{"compound": "PdPtCo2O4", "space_group": "C2/m", "method": "SevenNet-l3i5 (machine-learned potential)", "isotropic shear modulus μ (Hill approximation) [GPa]": 43.68, "aggregate Young's modulus Y (VRH) [GPa]": 123.5}
{"compound": "ZrTaTi2Si4", "space_group": "Pmmm", "method": "MS2", "remark": "doubtful: it includes the strain energy of another functional's geometry", "heat of formation [eV per atom]": -0.37}
{"compound": "GaAs", "method": "PET-OMat-S (machine-learned potential)", "isotropic shear modulus μ (Hill approximation) [GPa]": 38.16, "aggregate Young's modulus Y (VRH) [GPa]": 94.18, "elastic modulus C11 [GPa]": 95.06, "elastic modulus C12 [GPa]": 41.03, "elastic modulus C44 [GPa]": 48.09, "νH": 0.234, "measured": "shear modulus = 46.6 GPa, Young's modulus = 119 GPa (single crystal), C11 = 118.8 GPa (zinc blende), C12 = 53.8 GPa (cubic, single crystal), C44 = 59.44 GPa (zincblende, single crystal, 298 K, adiabatic), Poisson's ratio = 0.25"}
{"compound": "NaAuHg", "space_group": "P-6m2", "method": "RPBE", "remark": "without LO-TO splitting", "highest Γ-point phonon frequency [cm-1]": 166}